LuScPt₂ in Fm3̄m; r2SCAN meta-GGA; V/N 18.8 A^3/atom
TaNi₈ in I4/mmm; DFT (PBE); V/N 11.5 A^3/atom
LuSbO₃ in Pnma; r2SCAN meta-GGA; V/N 14.1 A^3/atom
Sr₂LuTaN₄ in P2/m; HSE06 hybrid DFT; V/N 14.2 A^3/atom
tetragonal spinel Mn₂FeO₄; r2SCAN meta-GGA; V/N 10.7 A^3/atom
Na₃AlP₂ in Ibam; LAK; V/N 22.1 A^3/atom [experimental value: volume 22.63 Å³/atom (diffraction)]
Ag₂RaGeTe₄ in I222; r2SCAN meta-GGA; V/N 34.4 A^3/atom
K2MnV4O12 in P21/c; r2SCAN+U; V/N 16.1 A^3/atom [experimental value: volume 16.13 Å³/atom (293 K, diffraction)]
Cs₄Pu₃O₁₂ in I4/mmm; r2SCAN meta-GGA; V/N 18.7 A^3/atom
TlBi in Pm3̄m; r2SCAN meta-GGA; V/N 30.8 A^3/atom
Bi₃O₂S₂Cl in I4mm; r2SCAN+rVV10; V/N 20.9 A^3/atom
beryllium diiodide in I4̄2d, spin-restricted; r2SCAN+rVV10; V/N 32.0 A^3/atom [experimental value: BeI2 (Ibam): volume 34.29 Å³/atom (diffraction)]
CaMn4O8 in Cm; r2SCAN meta-GGA; V/N 10.9 A^3/atom
NaCu₃Te₂ in R3̄m; r2SCAN meta-GGA; V/N 20.6 A^3/atom
CoReO₄ in C2/m; r2SCAN+U+rVV10; V/N 10.5 A^3/atom
iron monoxide in Immm; r2SCAN+U+rVV10; V/N 10.1 A^3/atom [experimental value: FeO (R-3m): volume 10.05 Å³/atom (10 K, diffraction)]
KPtF₃ in Pm3̄m; r2SCAN meta-GGA; V/N 16.4 A^3/atom
ScMn₆Ge₆ in P6/mmm; DFT (PBE); V/N 14.2 A^3/atom [experimental value: volume 14.33 Å³/atom (diffraction)]
Na₃Ni₂CoO₆ in C2/m; r2SCAN+U; V/N 9.8 A^3/atom
LiAgMnTe₂ in Fdd2; r2SCANh; V/N 27.6 A^3/atom
BaTe₂O₆ in Cmcm; r2SCAN meta-GGA; V/N 14.7 A^3/atom
Mn₃Fe₂SiO₈ in P3m1; r2SCAN+U; V/N 11.3 A^3/atom
Cs2KAuF6 in P4/m; r2SCAN meta-GGA; V/N 20.4 A^3/atom
GdLuAl2 in P4/mmm; r2SCAN meta-GGA; V/N 22.6 A^3/atom